| crystal | space group | theory | result | lab value |
|---|---|---|---|---|
| GaTe | R3m, no. 160 | HSE06 hybrid DFT | calculated least direct gap 1.46 eV | GaTe (P63/mmc): smallest direct gap = 1.45 eV (film, optical transmission) |
| SrIrIn2 | Cmcm, no. 63 | G0W0 from r2SCAN | lifetime of electrons at 2 eV by G0W0 7.3 fs; inelastic mean free path of electrons at 2 eV by G0W0 3.9 nm; inelastic mean free path of electrons at 5 eV by G0W0 1.0 nm; lifetime of holes at 2 eV by G0W0 5.0 fs; inelastic mean free path of holes at 2 eV by G0W0 0.8 nm | - |
| RhAl2Si2 | C2/m, no. 12 | r2SCAN meta-GGA | least Grüneisen parameter of a zone-centre line above 50 cm⁻¹ 0.96; highest zone-centre line's Grüneisen parameter 1.57; highest zone-centre line's slope with pressure 4.99 cm⁻¹ per GPa; highest vibration at Γ, without the longitudinal shift 421 cm⁻¹; highest Raman-active line's slope with pressure 4.99 cm⁻¹ per GPa; bulk modulus under hydrostatic pressure 132 GPa | - |
| NaBaTeF | P4/nmm, no. 129 | HSE06, with r2SCAN's spin-orbit correction | calculated band gap in the photodiode 3.30 eV | - |